Crystal  Symmetry  Theory  Remark  Volume [Å3/atom]  experiment
Sr2InNbO6  P21/c  PBE  -  13.8  volume = 13.36 Å³/atom (diffraction)
Na₂W₂O₇  Cmce  r2SCAN  -  14.3  volume = 14.36 Å³/atom (diffraction)
B2 ScCu  Pm-3m  revPBE+D3  -  16.1  volume = 17.26 Å³/atom (diffraction)
Bi₄Ge₃O₁₂  I4̄3d  AM05  -  15.5  volume = 15.22 Å³/atom (diffraction)
CrCl₃  C2/m  RPBE  -  29.8  CrCl3 (P3212): volume = 22.60 Å³/atom (diffraction)
PbTaSe2  P-6m2  PBEsol  -  23.7  volume = 23.96 Å³/atom (diffraction)
Pt  -  PBE  -  15.6  volume = 15.09 Å³/atom (diffraction)
Ba₄Ag₃Ge₂₀  Pm3̄n  optB88-vdW  -  24.5  volume = 23.59 Å³/atom (diffraction)
hausmannite (Mn₃O₄)  -  r2SCAN+D3  D3 may have made this false  11.0  volume = 11.22 Å³/atom (diffraction)
rock-salt RbCl  Fm3̄m  PBEsol  -  35.0  volume = 35.63 Å³/atom (diffraction)
Tl₂TeBr₆  P4/mnc  PBE0  -  35.3  volume = 33.10 Å³/atom (diffraction)
covellite CuS  -  revPBE+D3  -  16.2  volume = 16.82 Å³/atom (55 K, diffraction)
C15b ZrNi₅  -  HSE06+D3  -  11.9  -
LaAl  Cmcm  r2SCAN0  -  26.6  -
La2Zr2O7  Fd-3m  LDA  -  13.7  volume = 14.35 Å³/atom (diffraction)
Bi₂CdS₄  C2/m  optB88-vdW  -  25.0  -
Cu₃Mg(OH)₆Cl₂  P3̄m1  PBE+D3  -  10.7  volume = 10.88 Å³/atom (293 K, diffraction)
BaFeF₄  Cmc2₁  PBEsol  -  14.8  volume = 15.33 Å³/atom (diffraction)
NaSb  P2₁/c  HSE06  -  29.8  volume = 29.80 Å³/atom (diffraction)
BaZnOS  Cmcm  optB86b-vdW  -  19.3  volume = 19.47 Å³/atom (240 K, diffraction)
PbFeO(BO3)  Pnma  HSEsol  -  12.4  volume = 12.39 Å³/atom (293 K, diffraction)
SmPd2Al3  P6/mmm  HSEsol  -  17.4  volume = 17.76 Å³/atom (diffraction)
Li₂In₂GeSe₆  Cc  vdW-DF3-opt2  -  25.7  volume = 25.68 Å³/atom (296 K, diffraction)
cubic SrF₂  -  LAK  -  16.4  volume = 15.54 Å³/atom (diffraction)